DFT results

[PBEsol] YbB12 (Fm-3m): volume = 8 Å³/atom [experiment: volume 7.98 Å³/atom (160 K, diffraction)]
[PET-OMAD-S (machine-learned potential)] AgAl (P63/m): volume = 18 Å³/atom [experiment: AgAl (R-3m): volume 17.18 Å³/atom (diffraction)]
[r2SCAN+D3(BJ)] HfZrCl4Br4 (P2): volume = 30 Å³/atom
[MACE-MPA-0 (machine-learned potential)] Cu2GeTeSe2 (#36): volume = 24 Å³/atom
[HSE06] Ag8Sn (#139): volume = 18 Å³/atom
[r2SCAN-L] In4GaB3Sb8 (P3m1): volume = 28 Å³/atom
[HSE06] LiGaSeS (#24): volume = 22 Å³/atom
[PBEsol] Nb2Co2SiGe (P-4m2): volume = 15 Å³/atom